At the TM level, Ti2TaMo3 [P4mm] shows a volume per atom of 16 Å^3/atom.
According to GGA-PBEsol, W2MoGeC4 [P3m1] (ε_biax = +1% in the (11-20) plane) has a volume per atom of 13 Å^3/atom.
At the r²SCAN level, NbTiSi [I4/mmm] shows a volume per atom of 16 Å^3/atom.
At the r²SCAN-L level, SrPdAl3 [I4mm] shows a volume per atom of 21 Å^3/atom.
At the HSE level, TaNb3C2N2 [P3m1] shows a volume per atom of 11 Å^3/atom.
According to MS2, CdMgSe2 [P4/mmm] has a volume per atom of 22 Å^3/atom.
According to MACE-MPA-0 (machine-learned potential), In2GeO [R-3m] has a volume per atom of 20 Å^3/atom.
According to r²SCAN+D3(BJ)-ATM, Ta2NbW3C3 [P3m1] has a volume per atom of 13 Å^3/atom.
At the PET-OMat-S (machine-learned potential) level, GaAl4P4Bi [R3m] shows a volume per atom of 23 Å^3/atom.
In the lab, NaAuF4 (I4/mcm) shows a volume of 13.90 Å³/atom (diffraction). At the MS0 level, NaAuF4 [I4/mcm] shows a volume per atom of 14 Å^3/atom.
According to r²SCAN+D3(BJ), Ga4BiSb3 [I4mm] (remark: doubtful: it relaxed to a cell whose proportions differ from the given one's by over 8%) has a volume per atom of 26 Å^3/atom.
At the Stillinger-Weber (force field) level, Cd4Zn3S5Te2 [R3m] shows a volume per atom of 25 Å^3/atom.
According to HSE, SiGe [Imm2] (ε_biax = -1.6% in the (001) plane) has a volume per atom of 22 Å^3/atom.
At the HSE level, FrBr2 [C2/m] shows a volume per atom of 51 Å^3/atom.
According to HISS, Heusler Co2MnGa [Fm-3m] (remark: doubtful) has a volume per atom of 14 Å^3/atom.
According to GGA-PBEsol, HfNbNiSi3 [Amm2] has a volume per atom of 15 Å^3/atom.
Measurements on Rb2TiCl6 (Fm-3m) find a volume of 27.13 Å³/atom (diffraction). According to GGA-PBEsol, vacancy-ordered double perovskite Rb2TiCl6 [Fm-3m] has a volume per atom of 27 Å^3/atom.
According to r²SCAN+D3(BJ), TeSe2 [R-3m] (uniaxial [1-100] strain of +1%) has a volume per atom of 28 Å^3/atom.
According to DFT-LDA, BaCoPtP2 [I-4m2] has a volume per atom of 18 Å^3/atom.
According to BLYP+U, MgHg2Zn3Te6 [P3m1] (uniaxial [0001] strain of -2.4%) has a volume per atom of 34 Å^3/atom.
According to GGA-PBEsol, AgBiW2O8 [I-4] has a volume per atom of 13 Å^3/atom.
According to optB88-vdW, Zr2C [P-3m1] has a volume per atom of 17 Å^3/atom.
At the mBEEF level, Ni4GaGe3 [Im-3m] shows a volume per atom of 12 Å^3/atom.
As measured, VPt (P4/mmm) has a volume of 14.08 Å³/atom (diffraction). At the PET-OMat-S (machine-learned potential) level, VPt [Pm-3m] shows a volume per atom of 15 Å^3/atom.
As measured, CaSiO3 (P-1) has a volume of 13.26 Å³/atom (diffraction). At the MACE-MPA-0+D3(BJ) (machine-learned potential) level, cubic CaSiO3 perovskite shows a volume per atom of 9 Å^3/atom.
At the GGA-PBEsol level, TaVCu6Zn4 [I4/mmm] (P = 15 GPa) shows a volume per atom of 12 Å^3/atom.
At the MS1 level, ScHfN [P-6m2] shows a volume per atom of 15 Å^3/atom.
According to r²SCAN, SrWO4 [P2/c] has a volume per atom of 14 Å^3/atom.
At the MACE-MPA-0 (machine-learned potential) level, CdSnO3 [P21/m] shows a volume per atom of 16 Å^3/atom.
At the GGA-PBEsol level, Cu2HgSiSTe2Se [Cm] shows a volume per atom of 24 Å^3/atom.
According to HSEsol, SnGe2C [R3m] has a volume per atom of 19 Å^3/atom.
According to PET-OMat-S (machine-learned potential), Cs2Al2P2S [C2/m] (ε_biax = -1% in the (001) plane) has a volume per atom of 28 Å^3/atom.